cubic Li6CoCl8 (space group Fm-3m), -0.8% isotropic strain within the (111) plane by DFT-PBEsol → theoretical band gap 0.00 eV
SnZnSSe, sheet by SCAN (remark: doubtful: it includes the strain energy of another functional's geometry) → formation energy per atom -0.38 eV atom⁻¹
tetragonal Pt5InPb (space group P4/mmm) by DFT-r2SCAN → density of states within about 0.2 eV of the Fermi energy 0.415 states/eV per atom
MoTe2, sheet by revPBE → theoretical band gap 0.98 eV
tetragonal HoRu2Ge2 (space group I4/mmm) by PW91 → density of states within about 0.2 eV of the Fermi energy 3.966 states/eV per atom, spin polarisation in the vicinity of the Fermi level -86.01 %, largest on-site spin moment 3.590 μ_B [expt.: ordered moment = 6.6 μB (for Ho)]
rhombohedral Li4MnCo3O8 (space group R-3m), -2% isotropic strain within the (0001) plane by DFT-PBEsol → largest on-site spin moment 2.257 μ_B
monoclinic GeSi3O8 (space group P2/m) by revPBE → m_e* 0.43 m₀
Ge3Si3N8 (space group P-6) by PET-OMat-S (machine-learned potential) → atomic volume 11.6 Å³ per atom
Mg2Sb (space group Fm-3m) by revPBE+D3(BJ) (remark: without LO-TO splitting) → highest phonon wavenumber at q = 0 (without LO–TO splitting) 212 cm⁻¹
monoclinic CrPS4 (space group C2/m), -0.75% isotropic strain within the (001) plane by DFT (LDA) (remark: doubtful) → direction-averaged hole mass m_h (harmonic mean) 1.001 m₀
orthorhombic MgSiN2 (space group Pna21), +3% biaxial strain in the (010) plane, other dimensions held by HSE06@PBE → theoretical smallest direct gap 5.302 eV [expt.: MgSiN2 (Pna21): smallest direct gap = 6.35 eV (film, optical transmittance)]
cubic W2CoNi (space group Fm-3m), pressure: 6 GPa by EAM (force field) → atomic volume 13.4 Å³ per atom
trigonal YScInN3 (space group P3m1), uniaxial strain ε = -1% along [0001] by DFT-HSE06 → theoretical smallest direct gap 3.166 eV
tetragonal Cs2SnPbCl6 (space group P4/mmm), -2% isotropic strain within the (001) plane by DFT-PBEsol → elastic strain energy 7.026 meV atom⁻¹, average in-plane stress (tensile positive) -1.509 GPa
InGaS2 (space group P63mc) by PET-OMAD-S+D3(BJ) (machine-learned potential) → C44 13.63 GPa
TiMoN2 (space group P63/mmc), +2% biaxial strain in the (0001) plane by DFT-PBEsol → density of states within about 0.2 eV of the Fermi energy 0.457 states/eV per atom
monoclinic In5AlP6 (space group Cm) by DFT-r2SCAN → theoretical band gap 1.39 eV
hexagonal Zr3Si3N8 (space group P-6), using the Ge3Si3N8 cell parameters by HSE06@PBE (remark: doubtful: a control may not isolate what it is meant to, or may not be quite as described) → theoretical band gap 2.15 eV
orthorhombic FeBiBr (space group Pmn21), using the FeBiI cell parameters by DFT-PBE → density of states within about 0.2 eV of the Fermi energy 0.959 states/eV per atom, spin polarisation in the vicinity of the Fermi level -51.43 %, largest on-site spin moment 2.294 μ_B
trigonal AgNiSn2 (space group P-3m1) by SevenNet-0 (machine-learned potential) → formation energy per atom -0.13 eV atom⁻¹
orthorhombic Al3PAs2 (space group Imm2), uniaxial strain ε = +2% along [010] by GW (G0W0@PBE) → theoretical smallest direct gap 2.196 eV
hexagonal InP (space group P63/mmc) by GFN1-xTB (tight binding) → arithmetic mean of the Voigt and Reuss shear moduli 41.13 GPa, Young's modulus (Voigt–Reuss–Hill average) 107.3 GPa, E − E_WZ 98.09 meV atom⁻¹, VRH Poisson's ratio 0.304, polycrystalline longitudinal sound velocity 4.988 km s⁻¹, polycrystalline transverse sound velocity 2.645 km s⁻¹ [expt.: InP (F-43m): shear modulus = 33 GPa, Young's modulus = 89 GPa, longitudinal speed of sound = 5.16 km/s, transverse speed of sound = 3.1 km/s; InP (zincblende, F-43m): Poisson's ratio = 0.369 (single crystal, 300 K, stress and transverse strain within {111} plane, from measured elastic constants, ultrasonic wave velocities)]
orthorhombic SeO2 (space group Pmc21) by PBE+D3(BJ) → direction-averaged hole mass m_h (harmonic mean) 2.339 m₀
Ag (space group Im-3m) by r²SCAN+D3(BJ) → density of states within about 0.2 eV of the Fermi energy 0.269 states/eV per atom, ⟨v_F⟩ 14.42 10⁵ m/s, C11 104.9 GPa, C12 114.6 GPa, C44 63.81 GPa
orthorhombic RuRhCo2 (space group Cmmm), +1.6% isotropic strain within the (001) plane by RPBE → total magnetic moment per atom 0.57 μB/atom
orthorhombic Ge3SiO8 (space group Cmmm), +1% isotropic strain within the (001) plane by DFT-PBE → atomic volume 9.5 Å³ per atom
cubic Rb4Br3Cl (space group Im-3m), using the Cs4Br3Cl cell parameters by r²SCAN+D4 (remark: without LO-TO splitting) → highest phonon wavenumber at q = 0 (without LO–TO splitting) 80 cm⁻¹
rhombohedral In5Bi (space group R-3m) by DFT-PBE → density of states within about 0.2 eV of the Fermi energy 0.320 states/eV per atom
orthorhombic TaSiCSn (space group Pmm2), using the GeSiCSn cell parameters by DFT-PBE → density of states within about 0.2 eV of the Fermi energy 0.661 states/eV per atom, ⟨v_F⟩ 2.987 10⁵ m/s
FeGa2S4, sheet, +1.5% biaxial strain in its plane by DFT-PBEsol (remark: doubtful) → elastic strain energy 2.783 meV atom⁻¹
orthorhombic InSn (space group Cmme), -1.5% isotropic strain within the (100) plane by DFT-PBE → atomic volume 27.8 Å³ per atom
rhombohedral B5P3As2 (space group R3m), +3% isotropic strain within the (0001) plane by DFT (LDA) → atomic volume 12.7 Å³ per atom